We ran DFT-PBE on MnPtAs (space group F-43m) and found that its heat of formation is -0.26 eV/atom.
We ran DFT-HSE06 on TlTaF6 (space group R-3) and found that its calculated E_g is 6.31 eV.
We ran r²SCAN0 on vaterite-type BO3Y (space group C2/c) and found that its average volume per atom is 10.7 A^3/atom. Experimentally, BO3Y (Cmcm) has a volume of 10.89 Å³/atom (diffraction).
We ran DFT-r2SCAN on triclinic KRb2Se4Ta (space group P-1) (non-spin-polarized) and found that its heat of formation is -1.33 eV/atom.
When orthorhombic CoMnTe3Zn (space group Imm2) is calculated with DFT-r2SCAN, the calculated E_g is 1.07 eV.
We ran DFT-r2SCAN on orthorhombic B4Sc3Zn (space group Pmmm) and found that its average volume per atom is 12.1 A^3/atom.
We ran DFT-r2SCAN on hexagonal As2Cu3Mn3N (space group P-62m) and found that its average volume per atom is 13.9 A^3/atom.
When triclinic Mn4O16Ti7 (space group P-1) is calculated with r²SCAN+U+rVV10, the average volume per atom is 11.7 A^3/atom.